{"formula": "La2MnO4", "sg": "I4/mmm", "xc": "r²SCAN", "remark": "the magnetic order is undecided", "largest atomic moment [μB]": 3.70, "magnetisation [T]": 0.55, "size of the spin polarisation at Fermi level [%]": 27, "lead of parallel spins over the best other order [meV per magnetic atom]": -0.1}
{"formula": "CoW₂", "sg": "P4₂/mnm", "xc": "r²SCAN", "largest atomic moment [μB]": 1.62, "magnetisation [T]": 0.45, "size of the spin polarisation at Fermi level [%]": 11, "lead of parallel spins over the best other order [meV per magnetic atom]": 6}
{"formula": "Fe₂Th₂I", "sg": "P6₃/mmc", "xc": "r²SCAN", "remark": "the magnetic order is undecided", "largest atomic moment [μB]": 2.27, "magnetisation [T]": 0.00, "size of the spin polarisation at Fermi level [%]": 0.00, "lead of parallel spins over the best other order [meV per magnetic atom]": -2}
{"formula": "IrB₆O₁₂", "sg": "R3̄", "xc": "r²SCAN+rVV10", "largest atomic moment [μB]": 1.12, "magnetisation [T]": 0.00, "lead of parallel spins over the best other order [meV per magnetic atom]": -2}
{"formula": "WFe₂MgSr₆O₁₄", "sg": "P4/n", "xc": "r²SCAN", "remark": "the magnetic order is undecided", "largest atomic moment [μB]": 3.20, "magnetisation [T]": 0.30, "size of the spin polarisation at Fermi level [%]": 63, "lead of parallel spins over the best other order [meV per magnetic atom]": 0.0}
{"formula": "Ga₃Ni₁₂Co", "sg": "Im3̄m", "xc": "r²SCAN", "largest atomic moment [μB]": 2.23, "magnetisation [T]": 0.50, "size of the spin polarisation at Fermi level [%]": 70, "lead of parallel spins over the best other order [meV per magnetic atom]": 23}
{"formula": "Mn₄HgY₂Te₄O₂₄", "sg": "P2₁/m", "xc": "r²SCAN+U", "largest atomic moment [μB]": 2.55, "magnetisation [T]": 0.00, "lead of parallel spins over the best other order [meV per magnetic atom]": -2}
{"formula": "Fe₆LiGe₆", "sg": "Immm", "xc": "r²SCAN", "largest atomic moment [μB]": 2.40, "magnetisation [T]": 0.00, "size of the spin polarisation at Fermi level [%]": 0.00, "lead of parallel spins over the best other order [meV per magnetic atom]": -37.5}
{"formula": "Mn₈Ge", "sg": "Cmcm", "xc": "r²SCAN", "largest atomic moment [μB]": 3.79, "magnetisation [T]": 0.00, "size of the spin polarisation at Fermi level [%]": 0.00}
{"formula": "Co₂H", "sg": "Pbcn", "xc": "r²SCAN", "largest atomic moment [μB]": 1.68, "magnetisation [T]": 1.65, "size of the spin polarisation at Fermi level [%]": 65, "lead of parallel spins over the best other order [meV per magnetic atom]": 146}
{"formula": "SrV2As2O8", "sg": "P4bm", "xc": "r²SCAN+U", "largest atomic moment [μB]": 0.71, "magnetisation [T]": 0.00, "lead of parallel spins over the best other order [meV per magnetic atom]": -5}
{"formula": "Al₅Fe₂", "sg": "P6₃/mmc", "xc": "r²SCAN", "largest atomic moment [μB]": 1.89, "magnetisation [T]": 0.00, "size of the spin polarisation at Fermi level [%]": 0.00, "lead of parallel spins over the best other order [meV per magnetic atom]": -70}
{"formula": "ZnRh₂W", "sg": "Fm3̄m", "xc": "r²SCAN", "remark": "the magnetic order is undecided", "largest atomic moment [μB]": 0.32, "magnetisation [T]": 0.21, "size of the spin polarisation at Fermi level [%]": 24, "lead of parallel spins over the best other order [meV per magnetic atom]": 1}
{"formula": "RuNi₂V₅", "sg": "P4/mmm", "xc": "r²SCAN", "largest atomic moment [μB]": 1.49, "magnetisation [T]": 0.00, "size of the spin polarisation at Fermi level [%]": 0.00, "lead of parallel spins over the best other order [meV per magnetic atom]": -8}
{"formula": "MoNiO₄", "sg": "P1̄", "xc": "r²SCAN+U+rVV10", "remark": "the magnetic order is undecided", "largest atomic moment [μB]": 1.69, "magnetisation [T]": 0.32, "lead of parallel spins over the best other order [meV per magnetic atom]": -1, "measured": "MoNiO4 (C2/m): ordered moment = 1.62 μB (for Ni, 1.5 K, neutron powder diffraction)"}
{"formula": "LaO₄", "sg": "Pcca", "xc": "r²SCAN", "remark": "the magnetic order is undecided", "largest atomic moment [μB]": 0.31, "magnetisation [T]": 0.16, "lead of parallel spins over the best other order [meV per magnetic atom]": 0.0}